DFT results

Ni7Fe6V (P4/mmm), pressure: 1.5 GPa
functional: PET-OMat-S (machine-learned potential)
average volume per atom: 11.2 Å3/atom

MoFeO4Cl (P4/nmm)
functional: r²SCAN+rVV10
average volume per atom: 16.6 Å3/atom
measured: volume 16.24 Å³/atom (diffraction)

C10H5ClF2N2OS (P-1)
functional: rVV10
average volume per atom: 11.6 Å3/atom
measured: volume 12.41 Å³/atom (296 K, diffraction)

ZnAuAs (F-43m)
functional: MACE-MPA-0 (machine-learned potential)
average volume per atom: 19.9 Å3/atom

InCuBa2O3S (P4/nmm)
functional: SCAN+rVV10
remark: doubtful: the cell isn't fully relaxed
average volume per atom: 17.5 Å3/atom

Zn3Hg2Cd3S8 (P3m1)
functional: r2SCAN meta-GGA
average volume per atom: 23.3 Å3/atom

CH3N3O2S (P-1), pressure: 1.5 GPa
functional: r²SCAN+D3(BJ)
average volume per atom: 10.2 Å3/atom
measured: CH3N3O2S (P-1) at ambient pressure: volume 11.45 Å³/atom (120 K, diffraction)

Cu2Mo (I4/mmm)
functional: r2SCAN meta-GGA
average volume per atom: 12.9 Å3/atom